DFT results

Task: estimate the RPBE result for cubic spinel Ge₃N₄.
Answer: ΔH_f 0.28 eV per atom
Experiment gives Ge3N4 (phase not stated) a formation enthalpy of -65.3 kJ/mol (298 K).

Task: estimate the BLYP result for antifluorite K₂S.
Answer: ΔH_f -1.20 eV per atom
Experimentally, it has a formation enthalpy of -380.7 kJ/mol, or -1.315 eV/atom (298 K).

Task: estimate the r2SCAN+D3 result for SbSeI (No. 62).
Answer: ΔH_f -0.36 eV per atom
In experiments on it, the formation enthalpy is -77.31 kJ/mol (powder, 298 K, electromotive force).

Task: estimate the PBE result for Ru₂Ge₃ (No. 116).
Answer: ΔH_f -0.33 eV per atom

Q: What does vdW-DF3-opt2 give for B2 CoAl?
A: The ΔH_f is -0.62 eV per atom.
In the lab, it shows a formation enthalpy of -113 kJ/mol.

Task: estimate the HSE06+D3 result for β-GaS (No. 194).
Answer: ΔH_f -0.77 eV per atom
Measurements on it find a formation enthalpy of -209.2 kJ/mol (298 K).

Task: estimate the r²SCAN result for Hf3Si2 (P4/mbm).
Answer: ΔH_f -0.85 eV per atom

Q: What does LAK give for CsPbI₂Br (No. 62)?
A: The ΔH_f is -1.30 eV per atom.

Task: estimate the optB86b-vdW result for beta-Mo₂N.
Answer: ΔH_f -0.40 eV per atom
In experiments on it, the formation enthalpy is -69.61 kJ/mol (powder, 298 K, combustion calorimetry).

Q: What does r2SCAN+D3 give for LaB4 (P4/mbm)?
A: The ΔH_f is -0.64 eV per atom.

Task: estimate the MS2 result for RbSc(SeO₃)₂ (No. 186).
Answer: ΔH_f -1.82 eV per atom

Q: What does revPBE+D3 give for FeBr₂ (No. 164) (remark: D3 may have made this false)?
A: The ΔH_f is -0.52 eV per atom.
In experiments on it, the formation enthalpy is -0.867 eV/atom (298 K).